crystal & space group & system & functional & remark & result & measured \\
\hline
Bi$_2$Te$_2$Se & - & two-dimensional crystal, +2.4% in-plane biaxial strain & PBE & - & IP 5.6 eV & - \\
Ti$_3$PtSi$_4$ & #11 & uniaxial strain ∥ [100]: +1.2% & PBEsol & - & electronic density of states near the Fermi level (within about 0.4 eV) 0.518 states/eV per atom & - \\
GeSO$_3$ & #11 & - & PBEsol & - & m$_e$* 0.77 m_e & - \\
MoS$_2$ (molybdenum disulfide) & - & two-dimensional crystal & r²SCAN & - & electron affinity (EA) 4.2 eV & - \\
HfTiGe$_2$ & #51 & (001)-plane biaxial strain: +2% & PET-OMAD-S (machine-learned potential) & - & volume 17 A^3/atom & - \\
BaCdAsF & #129 & uniaxial strain ∥ [001]: +3% & LDA & - & m$_e$* 0.25 m_e & - \\
ZnO (zinc oxide) & - & - & WC & - & hole effective mass (harmonic mean over directions) 0.399 m_e & hole mass 0.59 m_e (overall value) \\
Sn$_8$S$_3$Se$_3$Te$_2$ & #6 & - & rev-vdW-DF2 & - & mass per unit volume 5.735 g/cc; average nearest-neighbour interatomic distance 2.749 Å; a 4.573 Å; b-axis lattice constant 4.197 Å; c-axis length 23.20 Å; conventional unit-cell parameter β 90.05 ° & - \\
Al2PAs & R3m & - & PET-OMat-S (machine-learned potential) & - & minimum optical phonon frequency ω$_{min}$ at the Γ point (imaginary modes negative) 86.36 cm⁻¹ & - \\
Ti5C2N3 & C2/m & +1.5% biaxial strain in the (001) plane & GFN1-xTB (tight binding) & - & strain energy per atom 6.005 meV atom⁻¹; mean biaxial stress (tension positive) 6.336 GPa & - \\
HfGeO$_4$ (hafnium germanate) & #65 & (010)-plane biaxial strain: -0.8% & PW91 & - & calculated energy band gap 1.7 eV & - \\
Sn3Ge2SiN8 & Pm & +1% biaxial strain in the (001) plane & WC & - & calculated energy band gap 1.0 eV & - \\
GaSb (gallium antimonide) & #119 & pressure: 0.5 GPa & PBEsol & - & electronic density of states near the Fermi level (within about 0.2 eV) 0.378 states/eV per atom; avg. Fermi velocity v$_F$ 12.34 10⁵ m/s & - \\
GeBi$_2$Sb$_2$Te$_7$ & #164 & - & rev-vdW-DF2 & doubtful: the gap is so narrow that the bands may be inverted & hole effective mass (harmonic mean over directions) 0.055 m_e & - \\
W2SSe3 & P21/m & - & optB88-vdW & - & relative energy E$_{rel}$ (reference: Pmn21 ordering) 0.329 meV atom⁻¹ & - \\
Sc5Al2N7 & R-3m & +1% biaxial strain in the (0001) plane & PBE & - & out-of-plane strain normal to (0001) -0.368 % & - \\
LiAuCuAl & #216 & - & PET-OMat-S (machine-learned potential) & - & volume 14 A^3/atom & - \\
CdMgBr$_2$I$_2$ & #25 & - & MACE-MPA-0+D3(BJ) (machine-learned potential) & - & ΔE$_f$ -1.2 eV atom⁻¹ & - \\
SiC (silicon carbide) & #156 & - & WC & - & calculated energy band gap 0.0 eV & SiC (α, P63mc): band gap 3.02 eV (indirect) \\
ZrTa$_3$Si$_8$ & #38 & - & r²SCAN & - & ΔE$_f$ -0.3 eV atom⁻¹ & - \\
Sc$_2$SeTe$_2$ & #187 & (0001)-plane biaxial strain: +1% & PBE & - & a 4.407 Å; c-axis length 9.346 Å; mass per unit volume 4.480 g/cc; average nearest-neighbour interatomic distance 2.818 Å; shortest Sc–neighbor distance in the first coordination shell 2.544 Å; longest Sc bond length in the first coordination shell 3.061 Å & - \\
ZrWC & Ima2 & - & PBEsol & - & electronic density of states near the Fermi level (within about 0.4 eV) 0.476 states/eV per atom & - \\
Mo3Ti4N7 & C2/m & - & r²SCAN & - & ΔE$_f$ -1.3 eV atom⁻¹ & - \\
Ba$_2$BiTaO$_6$ & #25 & uniaxial strain ∥ [001]: +1% & HSE06@PBE & - & calculated direct band gap 3.386 eV & Ba2BiTaO6 (R-3): band gap 3.2 eV (film, 40 nm, optical absorption) \\
NbW$_3$ & #123 & +4.5% [100]/[001] shear strain & PBEsol & - & electronic density of states near the Fermi level (within about 0.2 eV) 0.390 states/eV per atom; avg. Fermi velocity v$_F$ 7.905 10⁵ m/s; strain energy per atom 12.92 meV atom⁻¹; tangential stress 5.477 GPa & - \\
LaCeBr$_6$ & #174 & uniaxial strain ∥ [11$\bar{2}$0]: +2% & PBE+D3(BJ)+U & - & net spin moment 0.1 Bohr magnetons per atom & - \\
B$_{12}$PbSn & #123 & pressure: 12 GPa & PBE & - & volume 10 A^3/atom & - \\
PtAg3Sn4 & P2/m & - & rVV10 & doubtful: it includes the strain energy of another functional's geometry & ΔE$_f$ -0.1 eV atom⁻¹ & - \\
rhombohedral BiAlO$_3$ & #161 & - & PET-OMat-S (machine-learned potential) & - & volume 11 A^3/atom & - \\
W$_2$MoO$_9$ & #65 & (001)-plane biaxial strain: +3% & PBEsol & - & strain energy per atom 35.47 meV atom⁻¹; mean biaxial stress (tension positive) 12.25 GPa & - \\
Cu$_2$ZnSnO$_4$ & #164 & pressure: 2 GPa & PBEsol & - & calculated energy band gap 0.0 eV & - \\
GaAlPSb & R3m & - & PBE & - & calculated direct band gap 0.372 eV & - \\